DFT results

Within BLYP, B2 AlRh (Pm-3m) is found to have a C13 of 129.1 GPa, a C33 of 242.6 GPa, a C44 of 85.07 GPa, a νH of 0.310, a polycrystalline longitudinal elastic wave velocity vl of 5.896 km/s and a speed of sound (shear waves, polycrystal) of 3.093 km/s.

Within LDA, SnSiC2 (P3m1) is found to have a C13 of 54.15 GPa, a C33 of 454.9 GPa, a C44 of 107.8 GPa, a νH of 0.199, a Vickers hardness HV from an empirical formula of 20.42 GPa and a polycrystalline longitudinal elastic wave velocity vl of 7.997 km/s.

Within RPBE, HfNbC2 (P4/mmm) is found to have a C13 of 117.4 GPa, a C33 of 558.4 GPa, a C44 of 176.2 GPa, a νH of 0.206, a polycrystalline longitudinal elastic wave velocity vl of 7.136 km/s and a speed of sound (shear waves, polycrystal) of 4.344 km/s.

Within PBE, Ga3Al2As4P (R3m) is found to have a C13 of 30.57 GPa, a C33 of 137.8 GPa, a C44 of 37.20 GPa, a νH of 0.238, a Vickers hardness HV from an empirical formula of 6.345 GPa and a polycrystalline longitudinal elastic wave velocity vl of 5.344 km/s.

Within PBEsol, SiZrCN (P4/mmm) is found to have a C13 of 80.62 GPa, a C33 of 338.2 GPa, a C44 of 101.8 GPa, a νH of 0.211, a polycrystalline longitudinal elastic wave velocity vl of 8.845 km/s and a speed of sound (shear waves, polycrystal) of 5.353 km/s.

SrGa2 (P6/mmm) was studied in PW91, where its C13 equals 16.94 GPa, its C33 equals 60.79 GPa, its C44 equals 24.76 GPa, its νH equals 0.194, its polycrystalline longitudinal elastic wave velocity vl equals 4.151 km/s and its speed of sound (shear waves, polycrystal) equals 2.557 km/s.

Within PBEsol, Ti (P6/mmm) is found to have a C13 of 59.74 GPa, a C33 of 258.7 GPa, a C44 of 52.90 GPa, a νH of 0.284, a polycrystalline longitudinal elastic wave velocity vl of 6.505 km/s and a speed of sound (shear waves, polycrystal) of 3.575 km/s. Experimentally, it has a C13 of 60.8 GPa (300 K, measured polycrystal stiffness), a C33 of 228.4 GPa (300 K, measured polycrystal stiffness) and a C44 of 70.5 GPa (300 K, measured polycrystal stiffness). Experimentally, Ti (P63/mmc) has a longitudinal speed of sound of 6.004 km/s (polycrystal, 298 K, ultrasonic) and a transverse speed of sound of 3125 m/s (298 K). Experimentally, Ti (hcp, P63/mmc) has a Poisson's ratio of 0.34.

TiSiC2 (R3m) was studied in PBEsol, where its C13 equals 101.5 GPa, its C33 equals 371.9 GPa, its C44 equals 24.16 GPa and its νH equals 0.347.

YTaC2 (R-3m) was studied in PBEsol, where its C13 equals 128.1 GPa, its C33 equals 433.9 GPa, its C44 equals 171.5 GPa, its νH equals 0.210, its polycrystalline longitudinal elastic wave velocity vl equals 6.811 km/s and its speed of sound (shear waves, polycrystal) equals 4.127 km/s.

hcp Fe (P63/mmc) was studied in r2SCAN (remark: doubtful), where its C13 equals 164.9 GPa, its C33 equals 658.0 GPa, its C44 equals 181.7 GPa, its νH equals 0.244, its polycrystalline longitudinal elastic wave velocity vl equals 7.880 km/s and its speed of sound (shear waves, polycrystal) equals 4.585 km/s. In the lab, Fe (Im-3m) shows a Poisson's ratio of 0.293 (293 K, soft) and a longitudinal speed of sound of 5960 m/s. In the lab, Fe (α, Im-3m) shows a transverse speed of sound of 3.24 km/s (298 K).

Within r2SCAN, In5ScN6 (P31m) (in the In5AlN6 lattice) is found to have a C13 of 137.9 GPa, a C33 of 245.5 GPa, a C44 of 46.12 GPa, a νH of 0.374, a polycrystalline longitudinal elastic wave velocity vl of 6.049 km/s and a speed of sound (shear waves, polycrystal) of 2.712 km/s.

WMo3S8 (P-6m2) was studied in rVV10, where its C13 equals 12.97 GPa, its C33 equals 56.81 GPa, its C44 equals 13.91 GPa and its νH equals 0.240.

SrMgS2 (P4/mmm) was studied in PBEsol, where its C13 equals 24.46 GPa, its C33 equals 135.3 GPa, its C44 equals 30.45 GPa, its νH equals 0.238, its polycrystalline longitudinal elastic wave velocity vl equals 5.925 km/s and its speed of sound (shear waves, polycrystal) equals 3.474 km/s.

HgBi2 (P6/mmm) was studied in LDA, where its C13 equals 27.75 GPa, its C33 equals 119.2 GPa, its C44 equals 9.88 GPa, its νH equals 0.384, its polycrystalline longitudinal elastic wave velocity vl equals 2.484 km/s and its speed of sound (shear waves, polycrystal) equals 1.080 km/s.

hcp La (P63/mmc) (started as hcp) was studied in PBEsol, where its C13 equals 19.20 GPa, its C33 equals 51.37 GPa, its C44 equals 8.86 GPa, its νH equals 0.292, its polycrystalline longitudinal elastic wave velocity vl equals 2.575 km/s and its speed of sound (shear waves, polycrystal) equals 1.395 km/s. Experiment gives La (A3 (hexagonal), P63/mmc) a Poisson's ratio of 0.288. Experiment gives La (hexagonal, P63/mmc) a longitudinal speed of sound of 2770 m/s (293 K). Experiment gives La (α, P63/mmc) a transverse speed of sound of 1540 m/s, or 1.54 km/s.

Within PBEsol, HfZrSi2S8 (I-4m2) is found to have a C13 of 62.00 GPa, a C33 of 234.5 GPa, a C44 of 47.90 GPa, a νH of 0.294, a polycrystalline longitudinal elastic wave velocity vl of 6.193 km/s and a speed of sound (shear waves, polycrystal) of 3.348 km/s.

Ga2AlP3 (I-4m2) was studied in LDA, where its C13 equals 64.51 GPa, its C33 equals 139.1 GPa, its C44 equals 68.03 GPa, its νH equals 0.250, its Vickers hardness HV from an empirical formula equals 8.108 GPa and its polycrystalline longitudinal elastic wave velocity vl equals 6.670 km/s.

Within PBEsol, Zr2CN (P4/mmm) is found to have a C13 of 108.4 GPa, a C33 of 545.0 GPa, a C44 of 165.8 GPa, a νH of 0.207, a polycrystalline longitudinal elastic wave velocity vl of 8.419 km/s and a speed of sound (shear waves, polycrystal) of 5.115 km/s.

Within PBE, InScN2 (R3m) is found to have a C13 of 81.22 GPa, a C33 of 221.9 GPa, a C44 of 40.26 GPa, a νH of 0.337, a polycrystalline longitudinal elastic wave velocity vl of 6.193 km/s and a speed of sound (shear waves, polycrystal) of 3.071 km/s.

Within r²SCAN+rVV10, MgZnSn2O6 (R3) is found to have a C13 of 97.21 GPa, a C33 of 240.2 GPa, a C44 of 57.08 GPa, a νH of 0.315, a polycrystalline longitudinal elastic wave velocity vl of 6.507 km/s and a speed of sound (shear waves, polycrystal) of 3.379 km/s.

MoSeTe (P-6m2) was studied in LDA, where its C13 equals 17.82 GPa, its C33 equals 69.56 GPa, its C44 equals 26.94 GPa and its νH equals 0.202.

Within PBE, Pb2NbRuO6 (P4/mmm) is found to have a C13 of 99.17 GPa, a C33 of 318.3 GPa, a C44 of 44.02 GPa and a maximum local spin moment of 0.661 μ_B.

CsGaF4 (I-4m2) was studied in PBE, where its C13 equals 7.13 GPa, its C33 equals 16.08 GPa, its C44 equals 3.12 GPa, its νH equals 0.344, its polycrystalline longitudinal elastic wave velocity vl equals 2.230 km/s and its speed of sound (shear waves, polycrystal) equals 1.088 km/s.

Al2AsSb (R3m) was studied in PBE, where its C13 equals 27.23 GPa, its C33 equals 115.1 GPa and its C44 equals 30.33 GPa.

Ru3Ni (P-6m2) was studied in PBE, where its C13 equals 156.8 GPa, its C33 equals 498.8 GPa, its C44 equals 115.5 GPa, its νH equals 0.278, its polycrystalline longitudinal elastic wave velocity vl equals 6.388 km/s and its speed of sound (shear waves, polycrystal) equals 3.542 km/s.

SnNbGe2 (P-4m2) was studied in RPBE, where its C13 equals 45.84 GPa, its C33 equals 64.25 GPa, its C44 equals 5.57 GPa, its νH equals 0.441, its polycrystalline longitudinal elastic wave velocity vl equals 3.442 km/s and its speed of sound (shear waves, polycrystal) equals 1.116 km/s.

MgZnGe2O6 (R3) was studied in r2SCAN, where its C13 equals 91.91 GPa, its C33 equals 293.9 GPa, its C44 equals 61.71 GPa, its νH equals 0.298, its polycrystalline longitudinal elastic wave velocity vl equals 7.398 km/s and its speed of sound (shear waves, polycrystal) equals 3.971 km/s.

Tl (P63/mmc) was studied in r²SCAN+D3(BJ), where its C13 equals 29.63 GPa, its C33 equals 63.13 GPa, its C44 equals 8.72 GPa and its νH equals 0.433. As measured, it has a C13 of 29 GPa (hexagonal, single crystal, 298 K, adiabatic), a C33 of 52.8 GPa (hexagonal, single crystal, 298 K, adiabatic), a C44 of 7.27 GPa (alpha, hcp, single crystal, 295 K, adiabatic) and a Poisson's ratio of 0.45 (polycrystal, 295 K).

Ga4P3As (I-42m) was studied in r2SCAN, where its C13 equals 58.58 GPa, its C33 equals 135.6 GPa, its C44 equals 70.19 GPa, its νH equals 0.231, its Vickers hardness HV from an empirical formula equals 8.359 GPa and its polycrystalline longitudinal elastic wave velocity vl equals 5.959 km/s.

CoGa2 (P4/mmm) was studied in PBEsol, where its C13 equals 96.57 GPa, its C33 equals 263.4 GPa, its C44 equals 45.82 GPa, its νH equals 0.299, its polycrystalline longitudinal elastic wave velocity vl equals 5.150 km/s and its speed of sound (shear waves, polycrystal) equals 2.757 km/s.

InGa2AlO6 (R3) was studied in PBE, where its C13 equals 99.88 GPa, its C33 equals 290.1 GPa, its C44 equals 70.33 GPa, its νH equals 0.300, its polycrystalline longitudinal elastic wave velocity vl equals 7.030 km/s and its speed of sound (shear waves, polycrystal) equals 3.756 km/s.

Within PBE, Pb2CdSe3 (P-3m1) is found to have a C13 of 38.84 GPa, a C33 of 73.93 GPa, a C44 of 23.84 GPa, a νH of 0.326, a polycrystalline longitudinal elastic wave velocity vl of 3.197 km/s and a speed of sound (shear waves, polycrystal) of 1.624 km/s.